Computed values

## magnesium cyanamide (R-3m, No. 166)
r2SCANh results
computed least direct gap: 5.89 eV
density: 2.47 g/cm³
energy above competing phases: -316 meV/atom

## TlCa2N (Cmcm, No. 63)
r2SCAN+rVV10 results
volume: 21.8 Å³ per atom

## Mg2SiS4 (I-42m)
PBE results
volume: 23.9 Å³ per atom

## V2LiO5 (C2/m, No. 12)
r2SCAN+U results
volume: 12.7 Å³ per atom
observed: V2LiO5 (Cmcm): volume 12.53 Å³/atom (diffraction)

## PdHgS2 (I41/a, No. 88)
r2SCAN+rVV10 results
magnetic moment: 0.00 μB per atom

## V4CaSr3O12 (I4/mmm, No. 139), double counting: following, kelvin: 600
PBEsol+DMFT at 600 K, paramagnetic results
paramagnet's gap by DMFT: 0.0 eV
mass enhancement by DMFT: 1.6
electronic heat capacity coefficient γ by DMFT, per formula unit: 32.7 mJ/(mol K²)
paramagnet's largest lasting local moment along one axis by DMFT: 0.4 μB
largest instantaneous local moment along one axis by DMFT: 1.57 μB

## AgCl9 (P1)
PBE results
volume: 33.6 Å³ per atom

## Os5W3Ti4Si6 (C2, No. 5)
PBE results
magnetic moment: 0.00 μB per atom

## scandium oxide (Fddd, No. 70)
PBE results
density: 3.53 g/cm³
cohesive energy: 6.92 eV/atom
observed: Sc2O3 (Ia-3): density 3.86 g/cm³ (calculated theoretical (pore-free) density), cohesive energy 7.07 eV per atom (heats of formation)

## Pd4Cu3O8 (Immm, No. 71)
r2SCAN results
density: 6.25 g/cm³
energy above competing phases: 57 meV/atom
cohesive energy: 3.99 eV/atom
states at Fermi level: 0.30 per eV per atom

## yttrium borate (R-3c, No. 167)
PBEsol, at 300 K with vibrations results
volume at 300 K with vibrations by PBEsol: 11.82 Å³ per atom
observed: YBO3 (Cmcm): volume 10.89 Å³/atom (diffraction)

## Mn7Ti6H2 (C2, No. 5)
r2SCAN results
density: 5.68 g/cm³
cohesive energy: 3.86 eV/atom
states at Fermi level: 0.64 per eV per atom

## TlAuGd (F-43m, No. 216)
r2SCAN results
magnetic moment: 2.61 μB per atom

## zinc metavanadate (C2, No. 5)
r2SCAN+U results
magnetic moment: 0.00 μB per atom

## jimboite (manganese orthoborate)
r2SCAN+U results
shear modulus: 53 GPa
Young's modulus: 140 GPa

## AgCuF4 (P21/c)
r2SCANh results
magnetic moment: 0.00 μB per atom